First-principles data

Compound & Symmetry & Theory & Remark & Volume per atom [Å3/atom] & experiment \\
\hline
CrTiN$_2$ & P4/mmm & PBEsol & - & 9 & - \\
vacancy-ordered double perovskite cesium chlorostannate & Fm$\bar{3}$m & CHGNet 0.3.0 (machine-learned potential) & - & 35 & volume = 30.97 Å³/atom (diffraction) \\
Rb$_2$ClF & P4/mmm & LAK & - & 30 & - \\
Cs$_3$CuAu$_2$Zr$_3$N$_6$ & C222 & MACE-MPA-0 (machine-learned potential) & - & 22 & - \\
galena (lead monosulfide) & - & PET-MAD-S 1.6 (machine-learned potential) & - & 27 & volume = 25.86 Å³/atom (120 K, diffraction) \\
B1 yttrium monoantimonide & - & r2SCAN & - & 30 & volume = 29.28 Å³/atom (diffraction) \\
beta-gallium mononitride & - & PBEsol & - & 11 & GaN (P63mc): volume = 11.52 Å³/atom (diffraction) \\
Pb$_2$HfTiO$_6$ & P4mm & LDA+U & - & 13 & - \\
wurtzite zinc monoselenide & P6$_3$mc & Stillinger-Weber (force field) & - & 23 & volume = 22.39 Å³/atom (diffraction) \\
petříčekite (copper diselenide) & - & PET-OMat-S (machine-learned potential) & - & 20 & volume = 19.43 Å³/atom (diffraction) \\
Pt$_2$Li$_3$AgH$_4$ & C2 & PBEsol & - & 10 & - \\
Co$_3$Re & Imm2 & PBE & - & 12 & - \\
half-Heusler TiCoAs & F$\bar{4}$3m & PBE & - & 15 & - \\
rock-salt lithium hydride & - & r²SCAN+D3(BJ)-ATM & - & 8 & volume = 8.16 Å³/atom (diffraction) \\
ordered Si$_{0.5}$Sn$_{0.5}$ & R$\bar{3}$m & LDA & - & 26 & - \\
diamond-cubic Ge & Fd-3m & PBE+D3(BJ) & - & 23 & volume = 22.64 Å³/atom (298 K, diffraction) \\
Ti$_4$AgCu & P4/mmm & PBEsol & - & 16 & - \\
Mg2Zn3CdO6 & Cm & PBE+D3 & - & 13 & - \\
CaH$_2$O$_2$ & P$\bar{3}$m1 & vdW-DF-cx & - & 11 & volume = 10.96 Å³/atom (diffraction) \\
Y$_3$InAs$_2$Br$_6$ & Fmmm & PBEsol & - & 30 & - \\
L12 LuGa$_3$ & - & MACE-MPA-0 (machine-learned potential) & - & 19 & volume = 18.11 Å³/atom (diffraction) \\
InBPSb & P3m1 & PET-OMat-S (machine-learned potential) & - & 22 & - \\
ordered In₀.₅Al₀.₅GaO₃ & R3 & PBE & - & 10 & - \\
wurtzite cadmium(II) selenide & - & PET-OMat-S (machine-learned potential) & - & 30 & volume = 28.05 Å³/atom (diffraction) \\
cubic calcium difluoride & - & PBEsol & - & 13 & volume = 13.50 Å³/atom (100 K, diffraction) \\
Zr$_2$TiN$_3$ & I4/mmm & PET-OMAD-S (machine-learned potential) & - & 11 & - \\
Ba2TiSnO6 & Fm-3m & rigid-ion Morse (force field) & - & 13 & - \\
chalcopyrite CuGaSe2 & I-42d & PET-OMAD-S+D3(BJ) (machine-learned potential) & - & 21 & volume = 21.76 Å³/atom (293 K, diffraction) \\
ordered Na$_{0.75}$Li$_{0.25}$I & R$\bar{3}$m & PBE & - & 33 & - \\
Se$_5$S & C2 & MACE-MPA-0+D3(BJ) (machine-learned potential) & doubtful: it relaxed to a cell whose proportions differ from the given one's by over 8% & 28 & - \\
titanium(IV) oxide-II & - & PBE & - & 10 & TiO2 (P42/mnm): volume = 10.40 Å³/atom (diffraction) \\
Ta$_2$Nb$_4$HgSn & Pm & SevenNet-l3i5 (machine-learned potential) & - & 19 & - \\